First-principles data

Tl4BrCl3 in Im-3m was studied in r2SCAN+rVV10, where its volume equals 28 Å3/atom. trigonal CdMg5As4 in P3m1 was studied in hybrid DFT (HSE06), where its calculated smallest direct band-gap energy Eg,dir equals 1.36 eV. Within hybrid DFT (HSE06), Aurivillius-phase Nb2Bi2BaO9 is found to have a calculated smallest direct band-gap energy Eg,dir of 3.24 eV, a calculated Eg^SOC of 2.75 eV, a ρ of 7.72 g/cm^3 and an E_hull (compound itself excluded from the hull) of 32 meV per atom. As measured, it has a band gap of 3.3 eV (powder, UV-visible absorption edge). Within DFT (r2SCAN), TaMnSi in Pnma is found to have a maximum local moment m_max of 2.24 μB, a magnetic polarization J of 0.58 T, an absolute spin polarisation at the Fermi level of 31 % and an energy gain of the FM state over the most stable alternative spin configuration of 41 meV per magnetic atom. Within r2SCAN+U+rVV10, tetragonal NiK2Cl5 in P4/mmm is found to have a maximum local moment m_max of 1.10 μB, a magnetic polarization J of 0.00 T and an energy gain of the FM state over the most stable alternative spin configuration of -64 meV per magnetic atom. Within DFT (PBE), delafossite AlAgO2 in R-3m is found to have a net magnetic moment μ of 0.0 μ_B/atom. Within DFT (r2SCAN), monoclinic CrMoB8 in P2/m is found to have a net magnetic moment μ of 0.0 μ_B/atom. Within PBEsol+U+V (U and V by linear response), monoclinic VFe2O5 in C2/c (element: Fe) is found to have a largest atomic magnetic moment from PBEsol+U+V of 3.93 μB. rhombohedral BaPoO3 in R-3c was studied in DFT (r2SCAN), where its E_form equals -2.0 eV atom⁻¹. Within hybrid DFT (HSE06), rhombohedral AgYO2 in R-3m is found to have a calculated smallest direct band-gap energy Eg,dir of 4.36 eV. Within HSE06+D3, monoclinic TiZnBi2O6 in Cm is found to have a calculated band-gap energy of 2.7 eV. Within DFT (r2SCAN), Ca2NF in R-3m is found to have a volume of 15 Å3/atom.